Simulation summary

Calculations on AuGa2 [Fm-3m] with PBEsol yield a density of states within about 0.2 eV of the Fermi level of 0.308 states/eV per atom, a mean Fermi velocity of 11.17 10⁵ m/s, a shear modulus (Hill average) of 18.73 GPa, a Young's modulus (Hill average) of 52.41 GPa, an elastic constant C11 of 102.0 GPa and an elastic constant C12 of 79.03 GPa. With vdW-DF-cx, we obtain for wurtzite zinc sulfide [P63mc] a calculated smallest direct gap of 2.154 eV. Experimentally, it has a band gap of 3.91 eV (2H, 2 K, gap at Gamma). Calculations on rock-salt LiCl [Fm-3m] (+3.6% biaxial strain in the (001) plane, other dimensions held) with LDA (remark: doubtful) yield a hole mass (harmonic mean over directions) of 1.123 m_e. Calculations on cubic As1 Li1 Mg1 [F-43m] (pressurized to 20 GPa) with LDA yield a hole mass (harmonic mean over directions) of 0.317 m_e. Calculations on LiBC [P63/mmc] with PBEsol yield a bulk modulus of 156 GPa. With PBEsol, we obtain for α-magnesium hydride (shear strain of +4.5% between the [001] and [100] directions) a calculated smallest direct gap of 4.293 eV. Calculations on zincblende boron phosphide (+0.5% uniaxial deformation along [111]) with PBEsol yield a lattice constant a of 4.529 Å, a density of 2.988 g/cm³, a mean distance to the nearest neighbour of 1.959 Å, a shortest distance from B to its first shell of neighbours of 1.959 Å, a longest distance from B to its first shell of neighbours of 1.966 Å and a mean transverse strain of -0.048 %. When unstrained BP (cubic, F-43m) is measured, the density is 2.9 g/cm³ (298 K). When unstrained BP (zincblende, F-43m) is measured, a = 4.538 Å (298 K). Calculations on 6H-SiC [P63mc] (-1.5% uniaxial strain along [0001]) with PBE yield a hole mass (harmonic mean over directions) of 0.520 m_e. As measured, unstrained SiC (6H, P63mc) has a hole mass of 1 m_e (single overall value). Calculations on cubic BAs [F-43m] with revPBE yield a volume of 14.1 Å³/atom. When it is measured, the volume is 13.63 Å³/atom (diffraction). With PBEsol, we obtain for rhombohedral Mg1 Se3 Si1 [R-3] a density of 4.574 g/cm³, a mean distance to the nearest neighbour of 2.495 Å, a lattice constant a of 6.376 Å, a lattice constant c of 17.90 Å and a mean distance from the Se site to its 3 nearest neighbours of 2.517 Å. Calculations on orthorhombic SiS2 [Ibam] (-1.2% biaxial strain in the (100) plane) with MACE-MPA-0+D3(BJ) (machine-learned potential) yield a volume of 23.8 Å³/atom. Experiment gives unstrained SiS2 (Ibam) a volume of 24.65 Å³/atom (diffraction). With PBEsol on HSE06 bands + spin-orbit coupling, we obtain for tetragonal Al2 N3 Sc1 [I-4m2] (-1% uniaxial deformation along [110]) an electron mobility at 300 K (mean over directions) of 451.4 cm²/(V s), an electron mobility at 300 K (along the stress) of 464.5 cm²/(V s), an electron mobility at 300 K (across the stress, on average) of 444.9 cm²/(V s), a hole mobility at 300 K (mean over directions) of 26.02 cm²/(V s), a hole mobility at 300 K (along the stress) of 21.75 cm²/(V s) and a hole mobility at 300 K (across the stress, on average) of 28.16 cm²/(V s).